Calculated properties

SrN6 in Fddd, (010) surface, 8.6 Å film
functional: DFT (PBEsol)
surface energy σ: 0.4 J/m^2

Y5Ir4In in P4/mmm, neutral Y vacancy (4-fold site), 40-atom cell
functional: r2SCAN meta-GGA
near-Fermi-level density of states (DOS, window half-width ≈ 0.4 eV): 0.453 states/eV per atom

HfZrCN in #119, (100) facet, 11.5 Å film
functional: MS1
remark: doubtful: it includes the strain energy of another functional's geometry
surface energy σ: 1.5 J/m^2

Ta4Nb4Mo in #139
functional: r2SCAN meta-GGA
heat of formation: 0.0 eV per atom

LaHg2 in P6/mmm, (11-20) surface, 10.0 Å film
functional: DFT (PBEsol)
calculated band gap E_g: 0.0 eV

MgCdZnSe3 in #156, (11-20) facet, 10.4 Å film
functional: DFT (PBEsol)
surface energy σ: 0.4 J/m^2

TiMoSi in P31m, Hf substituting for Ti, 1 in 9
functional: r2SCAN meta-GGA
length of lattice vector a: 6.920 Å
c: 3.292 Å
average of the 13 shortest interatomic distances from the doping site: 2.914 Å
relative change in mean atomic volume: 1.114 %

CoCr2Se4 in #12, (110) facet, 3.4 Å film
functional: HSE06 hybrid DFT
net magnetic moment μ: 1.0 μB/atom

MgLa14Bi in #123, neutral magnesium on the lanthanum site (MgLa) (site 5 of 5), 32-atom cell
functional: HSE06 hybrid DFT
remark: doubtful: the cells may differ in a second way, such as a distortion that only some of them made, so their differences needn't come from the stated change
near-Fermi-level density of states (DOS, window half-width ≈ 0.4 eV): 1.055 states/eV per atom

CaTlI3, nanosheet
functional: DFT-LDA
calculated maximum gap around the Fermi energy: 3.223 eV
calculated HOMO-LUMO energy gap ΔE_HL: 3.223 eV

In5P2As3 in I-4m2, (100) surface, 6.4 Å film
functional: HISS
calculated band gap E_g: 1.2 eV
expt.: In5P2As3 (alloy, F-43m): band gap = 0.79 eV (film, 77 K, photoluminescence)

Cs2Rb2TeSe in #74
functional: TASK
remark: doubtful
orientationally averaged effective hole mass (harmonic average): 3.304 m₀

TaNbN2 in #156
functional: MACE-MPA-0 (machine-learned potential)
modulus of rigidity (Hill average): 176.1 GPa
Young's modulus (Voigt–Reuss–Hill average): 450.9 GPa
c11: 632.8 GPa
c12: 241.2 GPa
c13: 208.0 GPa
c33: 521.3 GPa

La2RhAs2 in #194
functional: SOGGA
near-Fermi-level density of states (DOS, window half-width ≈ 0.2 eV): 0.692 states/eV per atom

Zr2BTe in P63/mmc, neutral Zr vacancy, 32-atom cell, from the pure elements
functional: r2SCAN+SOC
defect formation energy: 5.3 eV

TeSe2 in #166, nanosheet, 2 layers
functional: r2SCAN+D3(BJ)
calculated band gap E_g: 0.5 eV

Ba5Ga2Bi5 in #12, (110) facet, 13.4 Å film
functional: DFT (PBEsol)
WF: 3.0 eV

HfSnS3Te in #8, neutral sulfur on the tellurium site (STe) (next to 3 Hf), 24-atom cell, from the pure elements
functional: r2SCAN+D3(BJ)
defect formation energy: -1.3 eV

NbAsTe in C2/m, Mo substituting for Nb, 1 in 10
functional: r2SCAN meta-GGA
near-Fermi-level density of states (DOS, window half-width ≈ 0.4 eV): 0.601 states/eV per atom

rhombohedral BiFeO3, selenium at the iron position (SeFe), 1 in 8
functional: RS-DDH
calculated maximum gap around the Fermi energy: 1.449 eV
calculated HOMO-LUMO energy gap ΔE_HL: 0.380 eV
total spin magnetic moment of the cell: 4 Bohr magnetons
maximum local spin moment: 3.940 Bohr magnetons

URh2Ge2 in #129, (100) facet, 4.1 Å film
functional: rVV10
remark: not the ground state
net magnetic moment μ: 0.4 μB/atom

NbCoSi in #166
functional: HSE06 hybrid DFT
volume: 15 Å^3/atom

NbWB in #63, (100) facet, 6.5 Å film
functional: SevenNet-l3i5 (machine-learned potential)
surface energy σ: 3.7 J/m^2

Sr2CaAg3 in #164, (11-20) facet, 8.0 Å film
functional: r2SCAN+D3(BJ)
near-Fermi-level density of states (DOS, window half-width ≈ 0.2 eV): 0.724 states/eV per atom

CdSnP2 chalcopyrite
functional: vdW-DF3-opt2
calculated maximum gap around the Fermi energy: 0.234 eV
calculated HOMO-LUMO energy gap ΔE_HL: 0.234 eV
expt.: band gap = 1.17 eV (chalcopyrite, direct, lowest interband transition A)

TaMoS4 in #160, neutral sulfur vacancy defect (VS) (site 2 of 4), 24-atom cell, from the pure elements
functional: rVV10
defect formation energy: 2.9 eV

KSO4 in P-1, F substituting for O (site 4 of 4), 1 in 16
functional: r2SCAN meta-GGA
length of lattice vector a: 5.231 Å
unit cell dimension b: 5.339 Å
c: 7.316 Å
average of the 2 shortest interatomic distances from the doping site: 1.994 Å
relative change in mean atomic volume: -0.410 %

SrIrRh2Ga4 in #166
functional: r2SCAN meta-GGA
near-Fermi-level density of states (DOS, window half-width ≈ 0.2 eV): 0.397 states/eV per atom

chalcopyrite CuBS2
functional: DD-RSH-CAM
calculated band gap E_g: 3.1 eV
expt.: optical gap = 3.61 eV (at an unstated temperature, by diffuse reflectance, on a powder)

Bi4Ta2O11 in P-1
functional: DSH
calculated maximum gap around the Fermi energy: 4.714 eV
calculated HOMO-LUMO energy gap ΔE_HL: 4.714 eV

Y2Al in #62, (001) facet, 4.7 Å film
functional: DFT (PBEsol)
mean nearest-neighbor separation: 2.980 Å
film thickness t from the outermost nuclear positions: 3.457 Å
shortest interatomic contact: 2.884 Å

TiWCoRu5Al4 in #25
functional: PET-OMat-S (machine-learned potential)
volume: 14 Å^3/atom